Computed values

r²SCAN+U+rVV10 gives Ni(NO3)2·2H2O [P2_1/c] a formation energy per atom of -0.81 eV/atom. r2SCAN predicts that L12 TiCo3 has a formation energy per atom of -0.16 eV/atom. r²SCAN+rVV10 predicts that Cs2NaInCl6 [Fm-3m] has a formation energy per atom of -2.05 eV/atom. r²SCAN+U gives Ca3Mn2Si4O14 [C2/c] a formation energy per atom of -3.04 eV/atom. r2SCAN predicts that YAgS2 [P3m1] has a formation energy per atom of -1.56 eV/atom. r2SCAN gives Pt8Al21 [I4_1/a] a formation energy per atom of -0.81 eV/atom. When it is measured, the formation enthalpy is -2088 kJ/mol, or -0.7462 eV/atom (quoted from the de Boer and Pretorius compilations). r2SCAN predicts that NbSiO4 [I4_1/amd] has a formation energy per atom of -2.81 eV/atom. r2SCAN predicts that Ca2HfO4 [Pbam] has a formation energy per atom of -3.53 eV/atom. r2SCAN gives RbLaF4 [Pnma] a formation energy per atom of -4.01 eV/atom. r²SCAN+rVV10 predicts that ThP2S6 [P4_2/m] has a formation energy per atom of -0.99 eV/atom. r2SCAN gives NaSbF6 [Fm-3m] a formation energy per atom of -2.72 eV/atom. In experiments on it, the formation enthalpy is -2060 kJ/mol (298 K). r²SCAN+rVV10 predicts that GaBr2 [Pnna] has a formation energy per atom of -0.82 eV/atom. r²SCAN+rVV10 predicts that Zn3TeSe2 [Cc] has a formation energy per atom of -0.72 eV/atom. r2SCAN gives Sr2LaIrO6 [P21/c] a formation energy per atom of -2.51 eV/atom. r2SCAN gives BaPdO2 [Cmcm] a formation energy per atom of -1.80 eV/atom. r2SCAN predicts that CuS2 [Pa-3] has a formation energy per atom of -0.18 eV/atom.